Rb2CdThSe4 [#10] by DFT (r2SCAN) -> V/N 31.6 Å^3/atom
Ba3CaBe2N4 [#38] by hybrid DFT (HSE06) -> V/N 19.0 Å^3/atom
Ca2Zn3Se5 [#160] by MACE-MPA-0 (machine-learned potential) -> V/N 28.2 Å^3/atom
Bi3InO [#221] by TPSS -> V/N 25.1 Å^3/atom
CuNbO3 [#12], +1.6% biaxial strain in the (001) plane by DFT-PBEsol -> V/N 14.2 Å^3/atom [experiment: unstrained CuNbO3 (C2/m): volume 13.54 Å³/atom (diffraction)]
ordered Ga0.25Al0.75N [#12] by PET-OMat-S (machine-learned potential) -> V/N 8.7 Å^3/atom
NbAl [#63] by DFT (r2SCAN) -> V/N 16.9 Å^3/atom
La2Au2SbP [#156] by PET-OMat-S (machine-learned potential) -> V/N 25.1 Å^3/atom
Sr2TiSnO6 [#12] by DFT-PBEsol -> V/N 12.5 Å^3/atom
LaGaO2S [P4mm] by rVV10 -> V/N 17.5 Å^3/atom
δ-Pd2Al3 [P-3m1] by hybrid DFT (HSE06) -> V/N 15.9 Å^3/atom
Ba2SiO4 [I4/mmm] by DFT-PBEsol -> V/N 13.8 Å^3/atom [experiment: Ba2SiO4 (Pnma): volume 15.84 Å³/atom (diffraction)]
MgY3N [#221], +1.5% biaxial strain in the (001) plane by PET-OMAD-S (machine-learned potential) -> V/N 22.7 Å^3/atom
Ga2AlPSb2 [P3m1], +1% biaxial strain in the (10-10) plane by HISS -> V/N 26.0 Å^3/atom
Li4NCl [R-3m], +1% biaxial strain in the (0001) plane by DFT (LDA) -> V/N 12.1 Å^3/atom
Ti2S2SeTe [#156] by rVV10 -> V/N 22.2 Å^3/atom
YVOSe2 [#12] by MS0 -> V/N 18.2 Å^3/atom
ordered Hg0.5Zn0.5S [#26] by DFT (LDA) -> V/N 21.5 Å^3/atom
antiperovskite Ca3AuN, +1.2% uniaxial strain along [001] by r2SCAN+SOC -> V/N 22.2 Å^3/atom [experiment: unstrained Ca3AuN (Pm-3m): volume 22.42 Å³/atom (diffraction)]
BaRuP [#129] by DFT (r2SCAN) -> V/N 27.4 Å^3/atom
HgPb3S2Se2 [Pmm2] by DFT-PBEsol -> V/N 25.6 Å^3/atom
rhombohedral aluminum carbide [#166], +1% biaxial strain in the (10-10) plane by DFT-PBEsol -> V/N 11.7 Å^3/atom [experiment: unstrained Al4C3 (R-3m): volume 11.42 Å³/atom (diffraction)]
MnPd2PtO6 [#65] by OFR2 -> V/N 11.1 Å^3/atom
Ga2AlBN4 [#111] by DFT (r2SCAN) -> V/N 9.6 Å^3/atom